First-principles data

With DFT-PBEsol, we obtain for Rb$_2$Zn$_3$GeAs$_4$ (C222) (-1% (001) biaxial strain) a cell length a of 5.698 Å, a b lattice parameter of 14.41 Å, a length of lattice vector c of 5.796 Å, a ρ$_{calc}$ of 5.160 g/cc, a mean nearest-neighbour distance of 2.718 Å and a shortest Zn–X distance (X in the first shell) of 2.543 Å.
Calculations on cesium beryllium iron fluoride (CsBe$_3$FeF$_9$) (P1) with PBE+U yield a cell length a of 6.923 Å, a b lattice parameter of 6.941 Å and a length of lattice vector c of 10.04 Å.
With DFT-PBEsol, we obtain for MoFeAl$_6$ intermetallic (C2/m) (-1.2% (100) biaxial strain) a cell length a of 8.935 Å, a b lattice parameter of 3.586 Å, a length of lattice vector c of 7.698 Å, a ρ$_{calc}$ of 4.682 g/cc, a mean nearest-neighbour distance of 2.610 Å and a shortest Mo–X distance (X in the first shell) of 2.705 Å.
With DFT-PBEsol, we obtain for IrCo$_3$GeSi$_3$ (R3) (under 4.5 GPa pressure) a cell length a of 6.337 Å, a length of lattice vector c of 7.874 Å, a ρ$_{calc}$ of 9.568 g/cc and a mean nearest-neighbour distance of 2.336 Å.
Calculations on potassium holmium chromium oxide (KHoCrO$_4$) (P2$_1$2$_1$2$_1$) with PBE+U yield a cell length a of 5.618 Å, a b lattice parameter of 6.791 Å and a length of lattice vector c of 9.748 Å.
With r²SCAN+D3(BJ), we obtain for SnSSe (P6$_3$mc) a cell length a of 3.743 Å, a length of lattice vector c of 12.13 Å, a ρ$_{calc}$ of 5.184 g/cc and a mean nearest-neighbour distance of 2.628 Å.
Calculations on AuSbTe$_2$ (R3m) with DFT-PBEsol yield a cell length a of 4.145 Å, a length of lattice vector c of 21.29 Å, a ρ$_{calc}$ of 9.030 g/cc and a mean nearest-neighbour distance of 2.870 Å.
Experimentally, Pt3Ga (Pm-3m) has a = 3.892 Å (γ', AuCu3 type). Calculations on L12 Pt$_3$Ga with DFT-PBE yield a cell length a of 3.941 Å, a ρ$_{calc}$ of 17.77 g/cc and a mean nearest-neighbour distance of 2.787 Å.
In the lab, unstrained Bi2O2Se (tetragonal layered, I4/mmm) shows a = 3.88, c = 12.16 Å. Calculations on Bi$_2$O$_2$Se (I4/mmm) (uniaxially strained by -2.4% along [001]) with DFT-PBEsol yield a cell length a of 3.894 Å, a length of lattice vector c of 11.86 Å, a ρ$_{calc}$ of 9.771 g/cc, a mean nearest-neighbour distance of 2.498 Å, a shortest Bi–X distance (X in the first shell) of 2.312 Å and a longest center-to-vertex distance in the Bi coordination polyhedron of 2.312 Å.
With DFT-PBEsol, we obtain for RuNiGe2 (P21) (-1.6% biaxial strain in the (010) plane) a cell length a of 4.621 Å, a b lattice parameter of 4.852 Å, a length of lattice vector c of 4.659 Å, a ρ$_{calc}$ of 9.698 g/cc, a mean nearest-neighbour distance of 2.402 Å and a shortest Ru–X distance (X in the first shell) of 2.414 Å.
With PBE+D3(BJ), we obtain for GaAl$_2$B$_3$N$_6$ (Amm2) (under 1 GPa pressure) a cell length a of 6.099 Å, a b lattice parameter of 2.893 Å, a length of lattice vector c of 15.01 Å, a ρ$_{calc}$ of 3.011 g/cc, a mean nearest-neighbour distance of 1.664 Å and a shortest B–X distance (X in the first shell) of 1.665 Å.
Calculations on Cr7PtO12 (R-3) with PBE+U yield a cell length a of 10.36 Å and a length of lattice vector c of 6.527 Å.